Simulation summary

When ordered Mg0.4Hg0.6S0.8Se0.2 (No. 160) is calculated with SevenNet-0 (machine-learned potential), the mean atomic volume is 26.2 Å^3/atom.
We ran SCAN on Hf3W3Si2C4 (P3m1) and found that its density of states N(E) averaged over approximately EF ± 0.4 eV is 0.426 states/eV per atom.
We ran PBE on O4SnW (No. 123) (biaxial ε∥ = +1.2%, (110) plane) and found that its mean atomic volume is 11.0 Å^3/atom. Experiment gives unstrained O4SnW (Pnna) a volume of 13.65 Å³/atom (diffraction).
We ran PBEsol on ordered Hf0.75Zr0.25O2 (No. 121) (remark: doubtful) and found that its harmonic average of the effective mass of holes over crystal directions is 1.229 mₑ.
We ran PBE+D3(BJ) on ordered InP0.25As0.75 (No. 121) and found that its formation enthalpy is -0.19 eV/atom.
When O3PbZr (No. 99) (biaxial ε∥ = +1.5%, (001) plane) is calculated with PBEsol, the mean atomic volume is 14.6 Å^3/atom. Measurements on unstrained O3PbZr (Pbam) find a volume of 14.25 Å³/atom (300 K, diffraction).
When ordered Mg0.4Zn0.6Se (No. 160) is calculated with PBE, the crystallographic density Dx is 4.258 g/cc, the average nearest-neighbor distance is 2.506 Å, the length of lattice vector a is 4.125 Å, the unit cell dimension c is 50.77 Å and the average Se-site bond length (4 nearest neighbors) is 2.531 Å.
When Br5CsPb2 (No. 140) is calculated with LDA, the conduction-band effective mass is 0.44 mₑ.
We ran PBEsol on ordered Cd0.5Zn0.5Te (No. 115) (remark: without LO-TO splitting) and found that its highest-frequency Γ mode without LO–TO splitting is 172 cm^-1.
When Al3Cu5 (P2/m) is calculated with SevenNet-0 (machine-learned potential) (remark: without LO-TO splitting), the highest-frequency Γ mode without LO–TO splitting is 326 cm^-1.
When ordered GeS0.2Te0.8 (No. 139) (under an applied pressure of 4 GPa) is calculated with PBE, the volumetric strain is -6.822 %.
We ran SCAN on AlO6Sc2Y (No. 187) and found that its mean atomic volume is 12.2 Å^3/atom.
When S (No. 152) is calculated with CHGNet 0.3.0+D3(BJ) (machine-learned potential), the mean atomic volume is 24.7 Å^3/atom. When S (Fddd) is measured, the volume is 25.76 Å³/atom (298 K, diffraction).
We ran MACE-MPA-0 (machine-learned potential) on MnMo3P4 (P-6m2) (at 7.5 GPa) and found that its mean atomic volume is 13.3 Å^3/atom.
We ran PBEsol on a two-dimensional crystal of ordered Mo0.25W0.75Se2 and found that its ionization potential (IP) is 5.19 eV.
When ordered Hf0.6Zr0.4N (No. 166) (biaxial ε∥ = -0.75%, (0001) plane) is calculated with PBEsol, the length of lattice vector a is 3.168 Å, the unit cell dimension c is 39.44 Å, the crystallographic density Dx is 11.46 g/cc, the average nearest-neighbor distance is 2.234 Å, the smallest first-neighbour distance of zirconium is 2.284 Å and the first-shell Zr bond distance (max.) is 2.290 Å.